Computed values

crystal; space group; lab value; functional; theoretical density [g/cm^3]; average distance from each atom to its closest neighbor [Å]; unit cell dimension a [Å]; cell parameter along the c axis [Å]
LiNbO3-type ZnSnO3; R3c; a = 5.262, c = 14.003 Å (powder); GGA-PBEsol; 6.861; 2.008; 5.273; 13.99